LDA run on alpha-PbO [P4/nmm], sheet, 2 layers finished: ionisation energy = 4.66 eV
HSE06@PBE run on (11-20) ZnCdS2 surface [#156], 5.9 Å film finished: ionisation energy = 6.84 eV
PBE run on BiOBr, sheet finished: ionisation energy = 7.47 eV
PBEsol run on (100) beta-cesium chromium trichloride surface, 18.6 Å film (remark: not the ground state) finished: ionisation energy = 3.09 eV
r2SCAN+rVV10 run on manganese phosphorus trisulfide [#12], isolated sheet, 2 layers (remark: not the ground state) finished: ionisation energy = 5.70 eV
PBE run on (010) Al2GaP3 surface [#44], 17.4 Å film finished: ionisation energy = 5.46 eV
PBEsol run on InLuAsCl, neutral As_In defect in a sheet, 36-atom cell (remark: doubtful) finished: ionisation energy = 3.86 eV
PBE+D3(BJ) run on (11-20) AlGa2B2P5 surface [#160], 3.6 Å film finished: ionisation energy = 5.34 eV
PBE run on (001) titania surface [#62], 4.5 Å film finished: ionisation energy = 6.36 eV [observed: TiO2 (P42/mnm): ionisation energy = 7.36 eV (single crystal, (001) face, photoelectron spectroscopy)]
LDA run on InN [F-43m], (110) surface, 5.4 Å film finished: ionisation energy = 5.50 eV
WC run on (010) hafnium titanate surface [#14], 9.5 Å film finished: ionisation energy = 7.62 eV
PBEsol run on (010) Ag2GeS3 surface [#36], 6.9 Å film finished: ionisation energy = 5.71 eV